Calculated properties

HSE gives Pb4SnSe2Te3 (space group Imm2) (+3% biaxial strain in the (010) plane) a volume of 33.8 Å³/atom.
GGA-PBEsol gives Ti5Co3 (space group P4/mmm) (at 9 GPa) a volume of 12.8 Å³/atom.
HSE gives Mg2SnS2Te (space group P3m1) a calculated band gap of 0.94 eV.
r2SCAN+rVV10 gives CoAsO₄ (space group C2/m) a density of 5.382 g/cm³, a mean distance to the nearest neighbour of 1.854 Å, a lattice constant a of 10.09 Å, a lattice constant b of 2.829 Å, a lattice constant c of 4.851 Å and a β of the conventional cell of 118.1 °.
PBEsol+U+SOC gives the barium uranium chromium oxide Ba₂UCrO₆ (space group Fm-3m) a magnetic moment of 0.38 μB/atom.
HSE gives PdTl₂F₃Cl (space group Amm2) a calculated band gap of 2.64 eV.
PET-OMAD-S (machine-learned potential) gives the lutetium molybdenum oxide Lu₂MoO₆ (space group I-42m) a lowest optical phonon at the zone centre (negative if imaginary) of -85.26 cm⁻¹.
SOGGA gives PbGe₁₁Si₂ (space group R3m) a density of states within about 0.4 eV of the Fermi level of 0.115 states/eV per atom.
r²SCAN predicts that Mg₅Ni₆Al intermetallic (space group Immm) has a calculated band gap of 0.00 eV.
LDA gives the hafnium vanadium molybdenum nitride HfVMo₂N₂ (space group Amm2) a density of states within about 0.2 eV of the Fermi level of 0.698 states/eV per atom.
GGA-PBEsol predicts that TiVPd4 (space group C2/m) has a bulk modulus of 206 GPa.
vdW-DF3-opt2 gives Au2CdZn (space group P4/mmm) (started as Cmmm) (remark: doubtful) a mean Fermi velocity of 14.00 10⁵ m/s.
GGA-PBEsol gives the strontium lanthanum tin oxide SrLa₂SnO₆ (space group R3) (-1% biaxial strain in the (0001) plane) an electron effective mass of 0.54 m_e.
As measured, SnO2 (P42/mnm) has an electron mass of 0.24 m_e (rutile). LDA predicts that rutile SnO2 (space group P42/mnm) has an electron effective mass of 0.18 m_e.
r²SCAN gives B4P2AsSb (space group P3m1) a lattice constant a of 3.368 Å, a lattice constant c of 11.19 Å, a density of 4.561 g/cm³ and a mean distance to the nearest neighbour of 2.025 Å.
HSE12+SOC gives ZrCdMg₂ intermetallic (space group P4/mmm) a volume of 21.3 Å³/atom.
MACE-MPA-0 (machine-learned potential) gives C (space group C2/m) (-1% uniaxial strain along [100]) an energy relative to the unstrained cell of 2.238 meV/atom and a uniaxial stress, positive in tension of -11.79 GPa.
rVV10 gives Na₂HCl (space group P4/mmm) a calculated band gap of 3.30 eV.
r²SCAN gives the gold vanadium sulfide AuVS₂ (space group R-3m) a formation energy of -0.74 eV/atom.
SevenNet-0 (machine-learned potential) predicts that MnFe5Pd2 (space group Pmmm) (+2% biaxial strain in the (001) plane) (remark: doubtful: it relaxed to a cell whose proportions differ from the given one's by over 8%) has a volume of 12.9 Å³/atom.
rVV10 gives C₂Br₃N (space group P2₁/c) (at 1.5 GPa) a hole mass (harmonic mean over directions) of 2.093 m_e.
r²SCAN gives ZnPb₅S₃Te₃ (space group P3m1) (on the lattice of Pb5CdS3Te3) a mean distance to the nearest neighbour of 2.933 Å and a mean distance from the Zn site to its 6 nearest neighbours of 2.905 Å.
r²SCAN gives Ni₁₃CoIr₂ intermetallic (space group P4/mmm) (remark: doubtful: the cell is unstable against strain in DFT) an elastic constant C11 of 169.9 GPa, an elastic constant C12 of 284.6 GPa, an elastic constant C13 of 200.8 GPa, an elastic constant C33 of 342.2 GPa and an elastic constant C44 of 157.1 GPa.
PET-OMat-S (machine-learned potential) predicts that NbMo3CN3 (space group P3m1) has a formation energy of -0.49 eV/atom.
LDA predicts that VSnO4 (space group I41md) (spins up-down-up-down) has a largest spin moment on one atom of 0.681 μB and an energy relative to the parallel start of 67.43 meV per V atom.
PET-OMAD-S (machine-learned potential) gives Ta₃Cr₅ intermetallic (space group Cmmm) a volume of 13.6 Å³/atom.
HSE12 predicts that C20H8N2S4 (space group P21) (at 4.5 GPa) has a calculated band gap of 2.32 eV.
rVV10 predicts that NaCl-type USb has a magnetic moment of 1.39 μB/atom.
PBEsol+DMFT predicts that the molybdenum selenide MoSe₃ (space group Imma) has a largest lasting moment of a d shell in the paramagnet of 0.365 μB, a largest instantaneous moment of a d shell of 1.824 μB and a mass enhancement of the quasiparticles of 1.237.
When C2HgN2S2 (C2/m) is measured, the volume is 20.12 Å³/atom (diffraction). LDA gives C₂HgN₂S₂ (space group C2/m) a volume of 17.0 Å³/atom.
SevenNet-l3i5 (machine-learned potential) predicts that Co3Ni5Si4 (space group P3m1) has a shear modulus (Hill average) of 50.93 GPa, a Young's modulus (Hill average) of 142.0 GPa, an elastic constant C11 of 324.5 GPa, an elastic constant C12 of 255.6 GPa, an elastic constant C13 of 135.4 GPa and an elastic constant C33 of 331.9 GPa.
B1WC gives In7GaSe4S4 (space group P3m1) (+3% biaxial strain in the (0001) plane) a calculated band gap of 0.82 eV.